Calculated properties

Task: estimate the EAM (force field) result for AgPt3Au2 (space group C2) (+0.8% biaxial strain in the (001) plane).
Answer: average volume per atom 15.7 A^3/atom

Q: What does GFN1-xTB (tight binding) give for InN (space group P-6m2)?
A: The average volume per atom is 15.3 A^3/atom.
Measurements on InN (P63mc) find a volume of 15.39 Å³/atom (diffraction).

Task: estimate the rev-vdW-DF2 result for PbSeSnTe (space group Pmn2_1).
Answer: calculated direct gap Eg,dir 0.566 eV

Task: estimate the PBE+D3 result for a sheet of InSbSe2Te (in-plane strain: +1%, biaxial).
Answer: strain energy 1.613 meV atom⁻¹ and mean in-plane 2D stress (positive = tensile) 0.850 N/m